Computed values

Calculations on Cd4ZnHgTe6 (space group Pm) (+2.25% uniaxial strain along [010], other dimensions held) with DFT (PBEsol) (remark: doubtful: the gap is so narrow that the bands may be inverted) yield a mean electron mass of 0.03 m_e.
Calculations on KLiSnN₂ (space group P4̄m2) (-0.5% biaxial strain in the (100) plane) with PET-OMat-S (machine-learned potential) (remark: without LO-TO splitting) yield a top optical phonon of 529 cm-1.
Calculations on Ag₃In₄Sn (space group Pm) (-1% uniaxial strain along [001]) with DFT-LDA yield a volume of 21.6 Å³/atom.
With DFT (PBE), we obtain for SiGe (space group Imm2) a shear modulus (Hill average) of 41.07 GPa, a Young's modulus (Hill average) of 102.5 GPa, a Poisson's ratio (Hill average) of 0.247, a Vickers hardness (empirical estimate) of 6.202 GPa, a longitudinal speed of sound in a polycrystal of 5.825 km/s and a transverse speed of sound in a polycrystal of 3.376 km/s.
Calculations on Pb₂SnSe₃ (space group Fmmm) with DFT (PBEsol) (remark: doubtful: the k-mesh, or the interpolation on it, may be too coarse) yield an energy relative to the P2/m order of -0.728 meV/atom.
With r²SCAN+rVV10, we obtain for NbPtSe₄ (space group P2/m) a density of states within about 0.2 eV of the Fermi level of 0.603 states/eV per atom.
With CHGNet 0.3.0 (machine-learned potential), we obtain for AgInMo₂O₈ (space group I4̄) (at 10 GPa) a volume of 11.7 Å³/atom.
Calculations on TaW (space group Cmmm) with DFT (PBEsol) yield a volume of 16.5 Å³/atom.
With DFT (PBEsol), we obtain for Cr₆CdGe (space group Pm3̄) (+0.8% biaxial strain in the (001) plane) a volume of 12.5 Å³/atom.
Calculations on SiSn (space group Pmma) with DFT (PBEsol) yield a density of 4.569 g/cm³, a mean distance to the nearest neighbour of 2.511 Å, a lattice constant a of 4.163 Å, a lattice constant b of 4.247 Å, a lattice constant c of 6.035 Å and a mean distance from the Sn site to its 4 nearest neighbours of 2.675 Å.
Calculations on 3R-WS₂ (space group R3m) with MS2 yield a hole mass (harmonic mean over directions) of 0.619 m_e. As measured, WS2 (single layer, P63/mmc) has a hole mass of 0.4 m_e (monolayer, film, 110 K, ARPES).
Calculations on Zr2Sn3Se10 (space group C2/m) with PBE+D3(BJ) yield an energy of formation of -0.70 eV/atom.
With DFT (PBEsol), we obtain for InAlN₂ (space group P3m1) a shear modulus (Hill average) of 75.95 GPa, a Young's modulus (Hill average) of 197.1 GPa, an elastic constant C11 of 263.8 GPa, an elastic constant C12 of 109.5 GPa and an elastic constant C13 of 96.05 GPa.
With GFN1-xTB (tight binding), we obtain for a sheet of MoSSe (+4.8% biaxial strain in its plane) an energy relative to the unstrained cell of 43.04 meV/atom and a mean in-plane stress, positive in tension of 4.161 N/m.
Calculations on PtSn₃S₅Se₃ (space group Pm) with PBE+D3(BJ) yield an energy of formation of -0.45 eV/atom.
Calculations on CaMnO₃ (space group R3̄) with DFT (PBEsol) yield an energy of formation of -2.36 eV/atom. Experiment gives CaMnO3 (Pnma) a formation enthalpy of -1238 kJ/mol (powder).